When body-centered cubic potassium metal (-1% equibiaxial strain in (001)) is calculated with AM05, the computed Eg is 0.00 eV. Experiment gives unstrained K (Im-3m) a band gap of 0 eV (a metal, no gap).
We ran SCAN on tetragonal In3Ta [I4/mmm, tetragonal] and found that its DOS within ~0.2 eV of EF is 0.236 states/eV per atom and its average Fermi velocity is 3.869 10⁵ m/s.
We ran hybrid DFT (HSE06) on Pt3Si [I4/mcm] and found that its DOS within ~0.4 eV of EF is 0.235 states/eV per atom and its largest normal-mode wavenumber at the simulation cell's Brillouin-zone center is 398.3 cm-1.
We ran r²SCAN+rVV10 on ZrNi4Sn [F-43m] and found that its mean atomic volume is 13.4 A^3/atom.